[DFT (PBE)] gamma-phosphorus(V) nitride: bulk modulus = 127 GPa [expt.: bulk modulus = 116 GPa (powder, synchrotron XRD in a diamond anvil cell to 32.6 GPa)]
[DFT (r2SCAN)] orthorhombic IrBeGe in Pnma: bulk modulus = 193 GPa
[r2SCAN+rVV10] rhombohedral CaPb(CO3)2 in R-3: bulk modulus = 79 GPa
[DFT (r2SCAN)] cubic Co4Be3Si in Im-3m: bulk modulus = 234 GPa
[r2SCAN+rVV10] tetragonal YPaO4 in I41/amd: bulk modulus = 214 GPa
[DFT (PBE)] orthorhombic La2Ir5B4 in Fmmm: bulk modulus = 206 GPa
[DFT (r2SCAN)] LuCuAs2 in P4/nmm: bulk modulus = 99 GPa
[r2SCAN+rVV10] orthorhombic dipotassium tritelluride in Cmc21: bulk modulus = 17 GPa
[DFT (r2SCAN)] NpOS in P4/nmm: bulk modulus = 137 GPa
[r2SCAN+rVV10] monoclinic HgAuI3 in Cc: bulk modulus = 12 GPa
[DFT (r2SCAN)] monoclinic W3Re2B2 in C2/c, spin-restricted: bulk modulus = 345 GPa
[DFT (r2SCAN)] orthorhombic Cs2PtO2 in Immm: bulk modulus = 60 GPa
[DFT (r2SCAN)] EuAl2S4 in Cccm: bulk modulus = 41 GPa
[r2SCAN+rVV10] orthorhombic LaCuGa2 in Cmcm, spin-restricted: bulk modulus = 81 GPa
[DFT (PBE)] cubic SmMgZn4 in F-43m: bulk modulus = 63 GPa
[DFT (PBE)] cubic Cr3Be in Pm-3n: bulk modulus = 225 GPa
[r2SCAN+rVV10] tetragonal Tl2SrSnTe4 in I-42m: bulk modulus = 24 GPa